formula; space group; system; theory; remark; result; experiment
intermetallic Mg3Au4Zn; P4/mmm, No. 123; -; PET-MAD-S 1.6 (machine-learned potential); without LO-TO splitting; highest Γ-point phonon frequency 273 cm-1; -
intermetallic ZrCu2Ga; Fm-3m, No. 225; under uniaxial strain of -2.25% in the [111] direction, other dimensions fixed; DFT (PBEsol); -; "density of electronic states g(E) within roughly 0.2 eV on either side of the Fermi level 0.292 states/eV per atom; Fermi velocity averaged over the Fermi surface 7.489 10⁵ m/s; E_strain 5.613 meV per atom; σ (uniaxial, tension positive) -5.870 GPa"; -
SrZnO2; R-3m; -1.2% biaxial strain in the (0001) plane; LC-ωPBE; -; theoretical energy band gap 9.23 eV; SrZnO2 (Pnma): band gap = 3.95 eV (nanostructure, optical absorption edge)
Mg2AlGaAs2O2; Pc, No. 7; -; DFT-LDA; -; E_form -1.53 eV/atom; -